{"compound": "Cs1 Na2 S2 Sb1 Se2", "space_group": "#42", "method": "HSE06", "calculated band gap [eV]": 2.99}
{"compound": "Al4 As3 N1", "space_group": "#25", "system": "on the lattice of Ga4NAs3", "method": "r2SCAN", "calculated band gap [eV]": 0.00}
{"compound": "ordered Sn3Te0.5Se1.5", "space_group": "#38", "method": "LDA", "calculated band gap [eV]": 0.00}
{"compound": "Au1 Cu1 Ti4", "space_group": "#123", "method": "HSE06", "calculated band gap [eV]": 0.00}
{"compound": "Hf1 Pt1 Se3 Te1", "space_group": "#156", "system": "+1.5% biaxial strain in the (0001) plane", "method": "r2SCAN", "remark": "doubtful: the gap is so narrow that the bands may be crossed or inverted", "calculated band gap [eV]": 0.13}
{"compound": "CdGa4As4Se", "space_group": "R3m", "method": "TASK", "calculated band gap [eV]": 1.31}
{"compound": "La1 O9 Sr3 Y3", "space_group": "#146", "system": "on the lattice of Ba3LaY3O9", "method": "HSE06", "calculated band gap [eV]": 4.74}
{"compound": "Hf2 Ni1 W1", "space_group": "#123", "method": "HSEsol", "calculated band gap [eV]": 0.00}
{"compound": "YScAu2Ga2", "space_group": "P-3m1", "method": "HSE06", "calculated band gap [eV]": 0.00}
{"compound": "Au1 Ga4 Ru2", "space_group": "#139", "method": "HSE06", "calculated band gap [eV]": 0.00}
{"compound": "Cr1 Ga1", "space_group": "#198", "method": "PBEsol", "remark": "not the ground state; doubtful", "calculated band gap [eV]": 0.00}
{"compound": "MgAl2Se4", "space_group": "R-3m", "method": "BEEF-vdW", "calculated band gap [eV]": 1.14}
{"compound": "Be2Ge2PBiAs2", "space_group": "C2", "method": "PBEsol", "remark": "doubtful: the gap is so narrow that the bands may be crossed or inverted", "calculated band gap [eV]": 0.09}
{"compound": "A15 Cr3Pt", "space_group": "Pm-3n", "system": "at 4.5 GPa", "method": "HSE06", "calculated band gap [eV]": 0.00}
{"compound": "La2O3", "space_group": "Pnma", "method": "B3LYP+SOC", "calculated band gap [eV]": 4.29, "measured": "La2O3 (P-3m1): band gap 5.4 eV"}
{"compound": "palladinite (PdO)", "method": "HSE06", "calculated band gap [eV]": 0.89, "measured": "optical gap 0.6 eV (298 K, diffuse reflectance)"}
{"compound": "MgLaCo2P2", "space_group": "P-3m1", "method": "vdW-DF-C09", "calculated band gap [eV]": 0.00}
{"compound": "As1 Au1 Te4", "space_group": "#12", "system": "+0.75% uniaxial strain along [100]", "method": "PBEsol", "calculated band gap [eV]": 0.00}
{"compound": "F5 Hg1 Rb2", "space_group": "#123", "system": "on the lattice of Cs2HgF5", "method": "HSE06", "calculated band gap [eV]": 0.00}
{"compound": "HfMoP", "space_group": "P-62m", "system": "on the lattice of HfTiP", "method": "HSE12", "calculated band gap [eV]": 0.00}
{"compound": "ordered W0.5Mo0.5Pt2", "space_group": "#123", "system": "+2.4% uniaxial strain along [001], other dimensions held", "method": "r2SCAN", "calculated band gap [eV]": 0.00}
{"compound": "Al1 Br2 Cl1", "space_group": "#1", "method": "HSE06+D3(BJ)", "calculated band gap [eV]": 5.14}
{"compound": "O6 S1 Te1", "space_group": "#148", "method": "DD-RSH-CAM", "calculated band gap [eV]": 4.07}
{"compound": "NaCl-type SrS", "method": "GLLB-SC", "calculated band gap [eV]": 5.01, "measured": "band gap 4.1 eV"}
{"compound": "Al1 B1 Ga2 N3 P1", "space_group": "#6", "method": "HSE06", "calculated band gap [eV]": 1.91}
{"compound": "C1 N1 Zr4", "space_group": "#65", "system": "+2% biaxial strain in the (010) plane", "method": "HSE06", "calculated band gap [eV]": 0.00}
{"compound": "B2 CoAl", "system": "+2% biaxial strain in the (111) plane", "method": "PBEsol", "calculated band gap [eV]": 0.00, "measured": "unstrained CoAl (Pm-3m): band gap 0 eV (metallic, no gap)"}
{"compound": "Al2 As2 B1 P1", "space_group": "#156", "system": "+1% biaxial strain in the (0001) plane, other dimensions held", "method": "HSE12s", "calculated band gap [eV]": 1.02}
{"compound": "Cd1 Nb1 Ni6", "space_group": "#123", "method": "HSE06", "calculated band gap [eV]": 0.00}
{"compound": "Mg1 O4 S1", "space_group": "#82", "system": "-0.5% uniaxial strain along [001]", "method": "B1WC", "calculated band gap [eV]": 7.45}
{"compound": "Cu1 S1 Sc1 Se1", "space_group": "#156", "method": "HSE03", "calculated band gap [eV]": 1.52}
{"compound": "Al5 As3 N1 P1", "space_group": "#8", "method": "evGW0@r²SCAN", "calculated band gap [eV]": 1.50}